Cs₄Pb₂Sn₃ (P2₁, monoclinic)
functional: DFT (r2SCAN)
E_f: -0.34 eV/atom

Cs₂BaSnTe₄ (I4̄2m, tetragonal)
functional: DFT (r2SCAN)
computed energy gap: 1.61 eV

Li₂Cr₃Ni₉P₇ (P6̄, hexagonal)
functional: DFT-PBEsol
computed energy gap: 0.00 eV

Hf₃VNi₂Si₄ (Cm, monoclinic)
functional: DFT (r2SCAN)
net magnetization: 0.00 μ_B/atom

YMoB₄ (Cmmm, orthorhombic)
functional: DFT (r2SCAN)
computed energy gap: 0.00 eV
experimental value: YMoB4 (Pbam): band gap = 0.28 eV (resistivity vs temperature)

P₄N₂H₄S₅ (P1, triclinic)
functional: hybrid DFT (HSE06)
computed lowest direct bandgap: 3.53 eV

CoF3 (C2/m)
functional: r²SCAN+U
E_f: -2.12 eV/atom
experimental value: CoF3 (R-3c): formation enthalpy = -193.8 kcal/mol (298 K)

Cs₂TlBiAs₂ (Cmcm, orthorhombic)
functional: r²SCAN+rVV10
calculated density: 6.63 g cm⁻³
energy above the convex hull of competing phases: 85 meV atom⁻¹
cohesion energy: 2.48 eV/atom
DOS(EF): 0.17 per eV per atom

CsW₂Cl₇ (P4₂/mmc, tetragonal)
functional: r²SCAN+U+rVV10
maximal altermagnetic spin-splitting energy: 0.38 eV
average altermagnetic (AM) splitting of opposite-spin bands: 0.042 eV
altermagnetic (AM) stabilisation energy ΔE = min(E_non-AM) − min(EAM): 14.3 meV per magnetic atom

CrOCl (Pmmn)
functional: DFT-PBE
E_f: -1.60 eV/atom
experimental value: formation enthalpy = -139 kcal/mol

Li₂NiW₂O₈ (P1̄, triclinic)
functional: r²SCAN+U
largest site-resolved magnetic moment: 1.71 Bohr magnetons
μ0M: 0.00 T
energetic preference for ferromagnetism over the lowest-lying alternative ordering: -4 meV per magnetic atom
experimental value: ordered moment = 1.8 μB (for Ni, at 1.5 K, by neutron diffraction, on a powder)

Cs₂CaScBr₆ (R3m, rhombohedral)
functional: hybrid DFT (HSE06)
computed lowest direct bandgap: 1.62 eV

AgNiCrF₆ (F4̄3m, cubic)
functional: DFT-PBE
calculated density: 4.52 g cm⁻³
energy above the convex hull of competing phases: 34 meV atom⁻¹
cohesion energy: 3.97 eV/atom

Li₅Cr₃O₈ (P1, triclinic), transition: Curie
functional: r²SCAN+U fit to orders
Curie-Weiss temperature from energy mapping: 186 K
spin-wave bandwidth (total-energy mapping method): 93 meV
spin stiffness D (fit to magnetic orderings): 27 meV Å²

Cs10Cu9Cl20 (P-1)
functional: DFT (r2SCAN)
E_f: -1.47 eV/atom

LiMn3O4 (Immm)
functional: r²SCAN+U
remark: the magnetic order is undecided
largest site-resolved magnetic moment: 4.07 Bohr magnetons
μ0M: 0.00 T
absolute spin polarisation at the Fermi level: 0.0 %
energetic preference for ferromagnetism over the lowest-lying alternative ordering: -43 meV per magnetic atom

BaMo₂O₄ (P2₁/m, monoclinic), temperature: 1600
functional: PET-OMat
linear thermal expansivity α averaged over 300–1600 K in MD with a foundation potential: 11.8 ppm/°C
difference between the highest and lowest axial thermal expansion coefficients over 300–1600 K from molecular dynamics with a universal machine-learning potential: 8.4 ppm/°C

Cs₂CuScBr₆ (Fm3̄m, cubic)
functional: r²SCAN+rVV10
calculated density: 4.70 g cm⁻³
energy above the convex hull of competing phases: 32 meV atom⁻¹
cohesion energy: 3.58 eV/atom

Ca2LuF7 (C2/c)
functional: DFT (r2SCAN)
calculated density: 5.18 g cm⁻³
energy above the convex hull of competing phases: 56 meV atom⁻¹
cohesion energy: 5.71 eV/atom

Cs₂NbHO₃ (I4mm, tetragonal)
functional: DFT (r2SCAN)
V/N: 18.4 Å^3/atom

PaO₂F (Pnma, orthorhombic)
functional: DFT (r2SCAN)
E_f: -3.88 eV/atom

TlNi2Se2 (I4/mmm)
functional: DFT-PBE
calculated density: 7.73 g cm⁻³
energy above the convex hull of competing phases: 42 meV atom⁻¹
cohesion energy: 3.62 eV/atom
DOS(EF): 0.97 per eV per atom

SrZn₂ (P6̄2m, hexagonal)
functional: DFT (r2SCAN)
E_f: -0.14 eV/atom

EuRhGa₂ (Cmcm, orthorhombic)
functional: r²SCAN+U, with Eu²⁺ and U = 5 eV
r2SCAN+U energy of the lowest unoccupied 4f state: 8.9 eV
highest filled 4f level in r2SCAN+U: -1.3 eV